DFT results

compound & symmetry & case & functional & remark & result & measured \\
\hline
Ti$_3$Al$_5$ & P4/mmm, tetragonal & - & SevenNet-l3i5 (machine-learned potential) & - & formation energy from the elements -0.42 eV/atom & - \\
KYRuH$_6$ & F$\bar{4}$3m, cubic & - & MACE-MPA-0 (machine-learned potential) & - & volume per atom 10.8 A^3/atom & - \\
SrSe & P63/mmc & - & DFT (r2SCAN) & - & volume per atom 31.3 A^3/atom & SrSe (Fm-3m): volume 30.23 Å³/atom (diffraction) \\
CsBrF$_2$ & R$\bar{3}$m, rhombohedral & +0.75% (0001) biaxial strain & DFT (PBEsol) & without LO-TO splitting & highest optical phonon frequency at Γ 450 1/cm & - \\
GaSi$_5$ & P$\bar{6}$m2, hexagonal & in the GaAl$_5$ lattice & DFT (r2SCAN) & - & theoretical VBM–CBM gap 0.00 eV & - \\
ZrSn$_6$ & Fm$\bar{3}$m, cubic & - & MACE-MPA-0 (machine-learned potential) & - & min. optical phonon freq. at Γ (imag. as negative) 17.50 1/cm & - \\
CsKAgSb & Ama2, orthorhombic & - & DFT (r2SCAN) & - & effective mass of electrons 0.69 m_0 & - \\
Ba3CaFe2O9 & P-3m1 & - & DFT (PBEsol) & not the ground state & volume per atom 12.8 A^3/atom & - \\